When the (210) surface of B1 calcium monosulfide (outermost layer a half-occupied layer of CaS, subsurface CaS, from the bulk band edges) is calculated with r²SCAN, the E$_{vac}$ − E$_{VBM}$ is 5.1 eV.
We ran r²SCAN+rVV10 on the (010) surface of Sr$_{2}$MnSb$_{2}$ (Pnma) (outermost layer SrSb, subsurface Mn, from the bulk band edges) and found that its E$_{vac}$ − E$_{VBM}$ is 3.9 eV.
When the (210) surface of TiVF$_{6}$ (Fm$\bar{3}$m) (outermost layer F (out of TiVF$_{4}$), subsurface a half-occupied layer of F, TiVF$_{3}$ (out of TiVF$_{4}$) and 2 F, from the bulk band edges) is calculated with HSE, the E$_{vac}$ − E$_{VBM}$ is 5.9 eV.
When the (10$\bar{1}$4) surface of cadmium monosulfide (R3m) (outermost layer Cd, subsurface S, from the bulk band edges) is calculated with r²SCAN+rVV10, the E$_{vac}$ − E$_{VBM}$ is 6.5 eV. As measured, CdS (P63mc) has an ionisation energy of 7.21 eV.
When the (101) surface of Co2Si-type distrontium germanide (outermost layer SrGe, subsurface Sr, from the bulk band edges) is calculated with HSE, the E$_{vac}$ − E$_{VBM}$ is 3.0 eV.
When the (10$\bar{1}$1) surface of soda niter (NaNO$_{3}$) (outermost layer a half-occupied layer of NaO$_{2}$, subsurface NO, from the bulk band edges) is calculated with r²SCAN, the E$_{vac}$ − E$_{VBM}$ is 6.6 eV.
We ran r²SCAN+U on the (11$\bar{2}$3) surface of BiCr$_{3}$(BO$_{3}$)$_{4}$ (R32) (outermost layer 2 O, subsurface a half-occupied layer of O, B (out of BO) and 2 Cr, from the bulk band edges) and found that its E$_{vac}$ − E$_{VBM}$ is 6.2 eV.
We ran r²SCAN+U on the (11$\bar{1}$) surface of Mn$_{2}$O(BO$_{3}$) (P2$_{1}$/c) (outermost layer O, subsurface OB, from the bulk band edges) and found that its E$_{vac}$ − E$_{VBM}$ is 5.2 eV.
We ran r²SCAN on the (201) surface of Sr2BN2Cl (Pnma) (ending in Cl over Sr, from the bulk band edges) and found that its E$_{vac}$ − E$_{VBM}$ is 3.7 eV.
When LiNO3·3H2O (001) (Cmcm) (outermost layer half a plane of Li, subsurface O, from the bulk band edges) is calculated with HSE, the E$_{vac}$ − E$_{VBM}$ is 7.9 eV.
We ran r²SCAN+rVV10 on the (110) surface of Cu$_{2}$CdSnTe$_{3}$Se (Cm) (outermost layer a half-occupied layer of Cd, subsurface Te, from the bulk band edges) and found that its E$_{vac}$ − E$_{VBM}$ is 4.8 eV.
We ran HSE on the (11$\bar{2}$0) surface of SrBiMnFeO$_{6}$ (R3) (outermost layer O, subsurface O and O, from the bulk band edges) and found that its E$_{vac}$ − E$_{VBM}$ is 7.0 eV.
We ran r²SCAN on the (10$\bar{2}$) surface of X1-lanthanum monosilicate (outermost layer O, subsurface O and O, from the bulk band edges) and found that its E$_{vac}$ − E$_{VBM}$ is 6.7 eV.
When the (311) surface of GaMo$_{4}$Te$_{4}$Se$_{4}$ (F$\bar{4}$3m) (outermost layer Mo, subsurface 2 Se and Mo, from the bulk band edges) is calculated with HSE, the E$_{vac}$ − E$_{VBM}$ is 4.3 eV.
We ran HSE on the (10$\bar{1}$1) surface of Sc$_{6}$MoO$_{12}$ (R$\bar{3}$) (outermost layer 2 O, subsurface Sc, from the bulk band edges) and found that its E$_{vac}$ − E$_{VBM}$ is 7.9 eV.
We ran HSE on the (02$\bar{2}$1) surface of cupric hydrogen phosphate (R$\bar{3}$) (outermost layer O (out of CuO), subsurface H, 3 O, P, Cu (out of CuO), O, O, HPO, CuO, Cu, HPO, O, 2 O, 2 O, O, HPO, Cu, CuO, HPO, O, O and CuO, from the bulk band edges) and found that its E$_{vac}$ − E$_{VBM}$ is 8.8 eV.
When the (110) surface of cesium tribromocuprate(II) (C222$_{1}$) (outermost layer Cs, subsurface Br, from the bulk band edges) is calculated with r²SCAN+rVV10, the E$_{vac}$ − E$_{VBM}$ is 5.5 eV.
When the (110) surface of ordered Hg$_{0.75}$Zn$_{0.25}$S (P$\bar{4}$3m) (outermost layer S, subsurface 2 Hg, from the bulk band edges) is calculated with HSE, the E$_{vac}$ − E$_{VBM}$ is 6.3 eV.
We ran HSE on the (11$\bar{2}$) surface of yavapaiite-type BaGe(PO$_{4}$)$_{2}$ (C2/m) (outermost layer O, subsurface O and 2 O, from the bulk band edges) and found that its E$_{vac}$ − E$_{VBM}$ is 8.9 eV.
When the (110) surface of IrAs3 (Im-3) (ending in half a plane of As over 2 As, from the bulk band edges) is calculated with r²SCAN, the E$_{vac}$ − E$_{VBM}$ is 4.4 eV.
We ran r²SCAN+U on the (110) surface of V$_{2}$SiO$_{4}$ (Pnma) (outermost layer 2 O, subsurface SiO, from the bulk band edges) and found that its E$_{vac}$ − E$_{VBM}$ is 4.8 eV.
When the (001) surface of α-La$_{2}$W$_{2}$O$_{9}$ (outermost layer O, subsurface O and O, from the bulk band edges) is calculated with HSE, the E$_{vac}$ − E$_{VBM}$ is 8.2 eV.
We ran r²SCAN on the (100) surface of tetragonal yttrium sulfofluoride (outermost layer YSF, subsurface YSF, from the bulk band edges) and found that its E$_{vac}$ − E$_{VBM}$ is 5.8 eV.
We ran r²SCAN on the (001) surface of tetragonal strontium titanium trioxide (I4/mcm) (outermost layer TiO$_{2}$, subsurface SrO, from the bulk band edges) and found that its E$_{vac}$ − E$_{VBM}$ is 6.6 eV. In the lab, SrTiO3 (cubic perovskite, Pm-3m) shows an ionisation energy of 7.5 eV ((001) face, photoelectron spectroscopy).
We ran r²SCAN+rVV10 on the (101) surface of caesium tetrathiomolybdate (Pnma) (outermost layer 2 S, subsurface Cs, from the bulk band edges) and found that its E$_{vac}$ − E$_{VBM}$ is 5.7 eV.
When the (110) surface of wolframite-type MnMoO4 (P2/c) (ending in 2 O over MnMo, from the bulk band edges) is calculated with HSE, the E$_{vac}$ − E$_{VBM}$ is 7.5 eV.
We ran HSE on the (101) surface of Mg$_{2}$ZnMoN$_{4}$ (I$\bar{4}$2m) (outermost layer a half-occupied layer of Zn, subsurface N, from the bulk band edges) and found that its E$_{vac}$ − E$_{VBM}$ is 5.5 eV.
When the (100) surface of YIrO$_{4}$ (P2$_{1}$/c) (outermost layer O, subsurface Y, O and IrO, from the bulk band edges) is calculated with HSE, the E$_{vac}$ − E$_{VBM}$ is 5.2 eV.
When the (10$\bar{1}$2) surface of CaZn$_{2}$As$_{2}$ (P$\bar{3}$m1) (outermost layer As, subsurface Zn, from the bulk band edges) is calculated with HSE, the E$_{vac}$ − E$_{VBM}$ is 4.6 eV.
When the (110) surface of dizinc stannate (Cmmm) (outermost layer Zn, subsurface O, from the bulk band edges) is calculated with HSE, the E$_{vac}$ − E$_{VBM}$ is 7.3 eV. When Zn2SnO4 (Fd-3m) is measured, the ionisation energy is 7.94 eV.
We ran r²SCAN+U on the (101) surface of MnNbF$_{6}$ (P$\bar{1}$) (outermost layer F, subsurface 2 F, from the bulk band edges) and found that its E$_{vac}$ − E$_{VBM}$ is 5.2 eV.
When the (0001) surface of SrBi$_{2}$Te$_{4}$ (R$\bar{3}$m) (outermost layer Te, subsurface Bi, from the bulk band edges) is calculated with HSE, the E$_{vac}$ − E$_{VBM}$ is 5.5 eV.